{"formula": "BaRhGeH", "sg": "P4/nmm, #129", "xc": "r²SCAN", "calculated band gap [eV]": 0.00}
{"formula": "BaPtP2O7", "sg": "Pnna, #52", "xc": "r2SCAN+rVV10", "calculated band gap [eV]": 2.77}
{"formula": "GaSe", "sg": "P-6m2", "xc": "r2SCAN+rVV10", "calculated band gap [eV]": 1.43, "experiment": "band gap = 1.99 eV (band-edge photoluminescence peak)"}
{"formula": "Li2CuVO4", "sg": "Pmn2_1, #31", "xc": "HSE", "calculated band gap [eV]": 3.00}
{"formula": "BeB2C2", "sg": "Pmmn, #59", "xc": "HSE", "calculated band gap [eV]": 1.10}
{"formula": "BaCaSn2Te2O12", "sg": "P312, #149", "xc": "HSE", "calculated band gap [eV]": 4.59}
{"formula": "Be2GeO4", "sg": "Pc", "xc": "HSE", "calculated band gap [eV]": 6.01}
{"formula": "BaEuF4", "sg": "I41/amd", "xc": "HSE", "calculated band gap [eV]": 2.63}
{"formula": "NaCu3S8", "sg": "R-3", "xc": "r²SCAN", "calculated band gap [eV]": 0.00}
{"formula": "Tl4BaS7", "sg": "Pmn21", "xc": "HSE", "calculated band gap [eV]": 1.68}
{"formula": "CsSi8H", "sg": "P2_1/m, #11", "xc": "r²SCAN", "calculated band gap [eV]": 0.84}
{"formula": "LaBiO4", "sg": "C2/c, #15", "xc": "HSE", "calculated band gap [eV]": 2.45}
{"formula": "SrLaSn2SiP3S12", "sg": "P1, #1", "xc": "HSE", "calculated band gap [eV]": 3.05}
{"formula": "ScGaO3", "sg": "I-4m2, #119", "xc": "r²SCAN", "calculated band gap [eV]": 2.56}
{"formula": "NaInSe2", "sg": "R-3m, #166", "xc": "GW (G0W0 from r2SCAN)", "calculated band gap [eV]": 2.27}
{"formula": "MgAl8NO13F3", "sg": "P-1, #2", "xc": "HSE", "calculated band gap [eV]": 0.00}
{"formula": "MgSnP2", "sg": "I-42d", "xc": "TASK", "calculated band gap [eV]": 2.39}
{"formula": "Y2VO5", "sg": "Pnma, #62", "xc": "HSE", "calculated band gap [eV]": 3.36}
{"formula": "BONH2", "sg": "Pna2_1, #33", "xc": "an optimally tuned hybrid", "calculated band gap [eV]": 8.83}
{"formula": "Sm3CuGeS7", "sg": "P6_3, #173", "xc": "HSE", "remark": "4f levels left out", "calculated band gap [eV]": 2.65, "experiment": "band gap = 2.29 eV (hexagonal, approximate)"}
{"formula": "Sr3MoO6", "sg": "P21/c", "xc": "r²SCAN", "calculated band gap [eV]": 2.68}
{"formula": "BaTiF6", "sg": "R-3m, #166", "xc": "HSE", "calculated band gap [eV]": 6.71}
{"formula": "Ir2Cu3", "sg": "R-3m, #166", "xc": "GGA-PBEsol", "calculated band gap [eV]": 0.00}
{"formula": "LaB3O6", "sg": "R3, #146", "xc": "r²SCAN", "calculated band gap [eV]": 5.33}
{"formula": "3C-AlN", "xc": "evGW0", "calculated band gap [eV]": 5.52, "experiment": "band gap = 5.4 eV (zincblende, 0 K)"}
{"formula": "FeRhO2(OH)2", "sg": "R3m", "xc": "HSE", "calculated band gap [eV]": 2.44}
{"formula": "Al6As4O15", "sg": "P-1, #2", "xc": "r²SCAN", "calculated band gap [eV]": 4.16}
{"formula": "ZnSc8Hf6N15", "sg": "C2/m, #12", "xc": "GGA-PBEsol", "calculated band gap [eV]": 0.00}
{"formula": "NaAgAs2", "sg": "Pna2_1, #33", "xc": "HSE", "calculated band gap [eV]": 0.91}
{"formula": "CdP2", "sg": "I4_122, #98", "xc": "HSE", "calculated band gap [eV]": 1.37, "experiment": "CdP2 (P43212): band gap = 2.06 eV (single crystal, 300 K)"}
{"formula": "Li3Ti4PdPt3In3Sn", "sg": "Cm, #8", "case": "start: r²SCAN", "xc": "GW (G0W0 from r2SCAN)", "calculated band gap [eV]": 0.95}
{"formula": "MgZnGe2As4", "sg": "C2, #5", "xc": "r2SCAN+rVV10", "calculated band gap [eV]": 0.92}